DFT results

compound	symmetry	system	functional	remark	average volume per atom [Å³/atom]	measured
NbC (niobium carbide)	P3m1	-	DFT (PBE)	-	13.7	NbC (Fm-3m): volume = 11.16 Å³/atom (diffraction)
B20 nickel monosilicide	P213	+2.4% uniaxial strain along [111]	MACE-MPA-0 (machine-learned potential)	-	11.3	unstrained NiSi (Pnma): volume = 12.15 Å³/atom (diffraction)
KNbNCl	P-6m2	-	DFT (PBEsol)	-	16.3	-
GaAlSb2	P-4m2	-	AM05	-	29.5	-
HfVO4	P-421m	-1% biaxial strain in the (001) plane	DFT (PBEsol)	-	11.0	-
Al2SeS	P3m1	+4.5% biaxial strain in the (0001) plane	PET-OMAD-S+D3(BJ) (machine-learned potential)	-	23.2	-
YSc2In3N6	P4mm	P4mm order with 0% unlike pairs	r2SCAN meta-GGA	-	12.6	-
YAlO3	R32	-	DFT (PBEsol)	-	11.3	YAlO3 (P63/mmc): volume = 12.34 Å³/atom (diffraction)
B20 RuGe	P213	+2% biaxial strain in the (111) plane	DFT (PBEsol)	-	14.5	-
YCu2Ge2	I4/mmm	-	DFT (PBEsol)	-	16.3	-
Li2AsCl	P-6m2	at 2 GPa	PET-OMAD-S (machine-learned potential)	-	17.1	-
FeGe2	Fmmm	+1% biaxial strain in the (110) plane	DFT (PBEsol)	-	14.0	-
Ti2NiAl5	P2	at 4 GPa	EAM (force field)	-	15.6	-
NbMoSe2Te2	P-6m2	-	PBE+D3(BJ)	-	22.4	-
Hf2NiCu	Amm2	+1.6% biaxial strain in the (010) plane	WC	-	16.1	-
BaNb2V2O11	R-3m	-	DFT (PBE)	-	16.2	-
NbWAl	P-6m2	-	DFT (PBEsol)	-	16.4	-
Pb2HfSnO6	R3m	-	DFT (PBE)	-	14.4	-
InBiSb2	P-4m2	-	SevenNet-l3i5 (machine-learned potential)	doubtful: it relaxed to a cell whose proportions differ from the given one's by over 8%	41.0	-
W7Mo	P-4m2	-	PET-MAD-S 1.6 (machine-learned potential)	-	16.1	-
HfPtS2Se2	P2/m	-	r²SCAN+rVV10	-	22.4	-
W3MoN4	Pmm2	+0.8% biaxial strain in the (100) plane	DFT (PBE)	-	10.5	-
GaAlO3	R3c	-3% uniaxial strain along [0001]	DFT (PBEsol)	-	9.0	-
HfSSe	P3m1	-	DFT-LDA	-	22.0	-